Simulation summary

Task: estimate the optB88-vdW result for BiMnTe3 (space group C2/m).
Answer: average volume per atom 31 A^3/atom

Q: What does PET-OMat-S (machine-learned potential) give for Pd2Si (space group Pnnm) (remark: doubtful: it relaxed to a cell whose proportions differ from the given one's by over 8%)?
A: The average volume per atom is 15 A^3/atom.
In experiments on Pd2Si (P-62m), the volume is 13.94 Å³/atom (diffraction).

Task: estimate the SevenNet-l3i5 (machine-learned potential) result for niobium pentoxide (Nb2O5) (space group I4/mmm).
Answer: average volume per atom 20 A^3/atom
Experiment gives Nb2O5 (C2/c) a volume of 11.91 Å³/atom (diffraction).

Q: What does r2SCAN give for WMo2N3 (space group Cmc21) (at 10 GPa)?
A: The average volume per atom is 10 A^3/atom.

Task: estimate the MACE-MPA-0 (machine-learned potential) result for CsTiOSe (space group Pmm2).
Answer: average volume per atom 28 A^3/atom

Q: What does PBE give for hafnium titanate (HfTiO4) (space group I4_1/amd)?
A: The average volume per atom is 10 A^3/atom.

Q: What does PET-OMAD-S (machine-learned potential) give for Ga2AlP2Sb (space group P3m1)?
A: The average volume per atom is 23 A^3/atom.

Q: What does AM05 give for ScAlGa2O6 (space group R3)?
A: The average volume per atom is 10 A^3/atom.

Q: What does PBEsol give for indium (In) (space group R-3m)?
A: The average volume per atom is 26 A^3/atom.
As measured, In (I4/mmm) has a volume of 25.49 Å³/atom (diffraction).

Task: estimate the SevenNet-0 (machine-learned potential) result for CoNi2Si6 (space group I4/mmm).
Answer: average volume per atom 13 A^3/atom

Task: estimate the MACE-MPA-0 (machine-learned potential) result for CrFeSb2 (space group P-3m1).
Answer: average volume per atom 19 A^3/atom

Task: estimate the PBE result for TbMnB3 (space group Cmcm).
Answer: average volume per atom 11 A^3/atom

Q: What does rev-vdW-DF2 give for Hf2SSe3 (space group Cm)?
A: The average volume per atom is 24 A^3/atom.

Task: estimate the PBE result for zinc-blende gallium nitride (space group F-43m) (at 6 GPa).
Answer: average volume per atom 11 A^3/atom
Experimentally, GaN (P63mc) at ambient pressure has a volume of 11.52 Å³/atom (diffraction).

Task: estimate the GFN1-xTB (tight binding) result for SiGe (space group P3m1).
Answer: average volume per atom 23 A^3/atom

Task: estimate the r2SCAN result for HfSi5N8 (space group R-3m).
Answer: average volume per atom 9 A^3/atom

Q: What does LDA give for Sn2SSe (space group P4/mmm)?
A: The average volume per atom is 24 A^3/atom.

Q: What does r2SCAN give for CdZn2S3 (space group P3m1) (-1.2% uniaxial strain along [1-100])?
A: The average volume per atom is 21 A^3/atom.

Task: estimate the SevenNet-0 (machine-learned potential) result for Na2TaNbS6 (space group R3).
Answer: average volume per atom 23 A^3/atom

Q: What does PBE give for PbSi3C2Ge2 (space group P3m1)?
A: The average volume per atom is 17 A^3/atom.

Task: estimate the CHGNet 0.3.0 (machine-learned potential) result for HfTaSi (space group Amm2) (uniaxially strained by +1.5% along [010]).
Answer: average volume per atom 18 A^3/atom

Q: What does LAK give for lanthanum arsenide (LaAs) (space group P6_3/mmc) (initial structure: wurtzite)?
A: The average volume per atom is 37 A^3/atom.
When LaAs (Fm-3m) is measured, the volume is 29.09 Å³/atom (diffraction).

Q: What does optB88-vdW give for SrSi2 (space group P4132) (-4.5% biaxial strain in the (111) plane)?
A: The average volume per atom is 22 A^3/atom.
Experiment gives unstrained SrSi2 (P4332) a volume of 23.04 Å³/atom (diffraction).

Task: estimate the GFN1-xTB (tight binding) result for PbSi3C4 (space group Cm).
Answer: average volume per atom 13 A^3/atom